Calculated properties

PbCd2ZnSe4 [Pm, No. 6], (001) biaxial strain, ε = +1.2%
functional: GGA-PBEsol
remark: without LO-TO splitting
highest zone-center phonon frequency: 214 cm-1

Ti4Ni4In2BiSb [I-4], -1.5% biaxial strain in the (001) plane, other dimensions held
functional: HSE
remark: without LO-TO splitting
highest zone-center phonon frequency: 283 cm-1

Ti4Co7Ni [P2/m, No. 10], at 5 GPa
functional: GGA-PBEsol
remark: without LO-TO splitting
highest zone-center phonon frequency: 415 cm-1

Sr3CaF8 [I4/mmm, No. 139]
functional: HSE12s
remark: without LO-TO splitting
highest zone-center phonon frequency: 371 cm-1

Cd2BiSbO6 [R-3, No. 148]
functional: r²SCAN
remark: without LO-TO splitting
highest zone-center phonon frequency: 675 cm-1

Na4BaP2 [R-3m, No. 166]
functional: PET-MAD-S 1.6 (machine-learned potential)
remark: without LO-TO splitting
highest zone-center phonon frequency: 254 cm-1

Nb2VMn3 [P4/mmm], +1% biaxial strain in the (110) plane
functional: HSE
remark: without LO-TO splitting
highest zone-center phonon frequency: 356 cm-1

VMo3 [P4/mmm, No. 123]
functional: MACE-MPA-0 (machine-learned potential)
remark: without LO-TO splitting
highest zone-center phonon frequency: 259 cm-1

Ti2TaMo3 [Cmmm], +2% uniaxial strain along [100], other dimensions held
functional: HSE
remark: without LO-TO splitting
highest zone-center phonon frequency: 251 cm-1

BaSrLa2Pt8 [Immm, No. 71]
functional: r²SCAN
remark: without LO-TO splitting
highest zone-center phonon frequency: 184 cm-1

La4Sc [R-3m], at 1 GPa
functional: PET-MAD-S 1.6 (machine-learned potential)
remark: without LO-TO splitting
highest zone-center phonon frequency: 133 cm-1

Ti3Te2Se [R32], on the lattice of Zr3Te2Se
functional: GGA-PBEsol
remark: without LO-TO splitting
highest zone-center phonon frequency: 223 cm-1

BeHgZnTe3 [Imm2, No. 44]
functional: PET-OMAD-S (machine-learned potential)
remark: without LO-TO splitting
highest zone-center phonon frequency: 443 cm-1

GdScO3 [Pnma, No. 62], under uniaxial strain of +1% in the [100] direction
functional: GGA-PBEsol
remark: without LO-TO splitting
highest zone-center phonon frequency: 648 cm-1
measured: unstrained GdScO3 (Pnma): highest zone-centre phonon = 669 cm⁻¹ (single crystal, polarized Raman scattering at room temperature)

Rh3NiGa2 [Cmmm]
functional: r²SCAN
remark: without LO-TO splitting
highest zone-center phonon frequency: 250 cm-1

Ta4W3 [I4/mmm, No. 139]
functional: r²SCAN
remark: without LO-TO splitting
highest zone-center phonon frequency: 191 cm-1

Na2ThBr6 [P-31m, No. 162]
functional: BEEF-vdW
remark: without LO-TO splitting
highest zone-center phonon frequency: 226 cm-1

Si5Ge3Sn2 [R3m, No. 160], at 4 GPa
functional: PET-OMat-S (machine-learned potential)
remark: without LO-TO splitting
highest zone-center phonon frequency: 493 cm-1

Ba2Au3Pb [Pmm2, No. 25], with the lattice vectors of Ba2Au3Ge
functional: r²SCAN
remark: without LO-TO splitting
highest zone-center phonon frequency: 158 cm-1

L12 TiPd3, (111) biaxial strain, ε = +0.75%
functional: SevenNet-l3i5 (machine-learned potential)
remark: without LO-TO splitting
highest zone-center phonon frequency: 213 cm-1

Cs2SrOsO6 [Fm-3m, No. 225]
functional: r²SCAN
remark: without LO-TO splitting
highest zone-center phonon frequency: 821 cm-1

TlNaCdO2 [C2/m, No. 12]
functional: GGA-PBEsol
remark: without LO-TO splitting
highest zone-center phonon frequency: 502 cm-1

L12 TiAl3 [Pm-3m]
functional: HSE
remark: without LO-TO splitting
highest zone-center phonon frequency: 354 cm-1

LaAuZn2Al [Imm2, No. 44]
functional: PET-OMat-S (machine-learned potential)
remark: without LO-TO splitting
highest zone-center phonon frequency: 234 cm-1